We ran r2SCAN+SOC on RbNaHgF$_6$ (P312, trigonal) and found that its volume is 19.3 Å³/atom.
We ran r2SCAN+rVV10 on elpasolite (NaK$_2$AlF$_6$) and found that its volume is 13.0 Å³/atom. When it is measured, the volume is 13.36 Å³/atom (diffraction).
When Ga$_2$Al$_3$PAs$_4$ (R3m, rhombohedral) is calculated with DFT (PBEsol), the energy of formation is -0.41 eV/atom.
We ran HSE06 hybrid DFT on BaSrGa$_4$S$_4$Se$_4$ (C222, orthorhombic) (at 4 GPa) and found that its computed band gap is 3.18 eV.
We ran r2SCAN meta-GGA on RuRhPt$_2$Al$_4$ (P4mm, tetragonal) and found that its lattice constant a is 3.072 Å, its lattice constant c is 11.68 Å, its density is 10.58 g/cm³ and its mean distance to the nearest neighbour is 2.580 Å.
When TaO (R-3m) (at 4 GPa) is calculated with HSE06 hybrid DFT, the volume is 10.7 Å³/atom. When TaO (Fm-3m) at ambient pressure is measured, the volume is 10.50 Å³/atom (diffraction).
We ran HSE06 hybrid DFT on LaLuS$_3$ (Pnma, orthorhombic) and found that its lowest optical phonon at the zone centre (negative if imaginary) is 32.65 cm⁻¹.
We ran PET-OMAD-S (machine-learned potential) on Ca$_2$Ru (Fm-3m, cubic) and found that its bulk modulus is 46 GPa.
When Cd$_2$HgZnSe$_3$S (Pmm2, orthorhombic) (-1.2% isotropic strain within the (001) plane) is calculated with HSE06 hybrid DFT, the longest distance from Hg to its first shell of neighbours is 2.657 Å and the strain normal to the (001) plane is 1.579 %.
When Al$_2$Se$_5$ (I4/m, tetragonal) (-1% isotropic strain within the (001) plane) is calculated with r2SCAN meta-GGA, the strain normal to the (001) plane is 0.297 %.
When 1T-NiTe$_2$ (P-3m1, trigonal) is calculated with rMS-RPBEl, the density of states within about 0.4 eV of the Fermi level is 0.515 states/eV per atom.
We ran vdW-DF-cx on SnPbAuCl7 (P1) (remark: doubtful: it includes the strain energy of another functional's geometry) and found that its energy of formation is -0.92 eV/atom.
When Ag$_2$LaZn$_3$ (P6/mmm, hexagonal) is calculated with r2SCAN-L, the energy of formation is -0.28 eV/atom.
We ran r2SCAN meta-GGA on ScO$_2$ (C2/m, monoclinic) (uniaxially strained by +3% along [100], zero transverse strain) (remark: without LO-TO splitting) and found that its top optical phonon is 930 cm-1.
We ran r2SCAN meta-GGA on SrCaSc$_4$O$_8$ (F-43m, cubic) (+1.5% isotropic strain within the (110) plane) and found that its energy relative to the unstrained cell is 4.397 meV/atom and its mean in-plane stress, positive in tension is 3.425 GPa.
When NaRbTa$_2$S$_4$ (P-3m1, trigonal) is calculated with PET-MAD-S 1.6 (machine-learned potential), the bulk modulus is 76 GPa.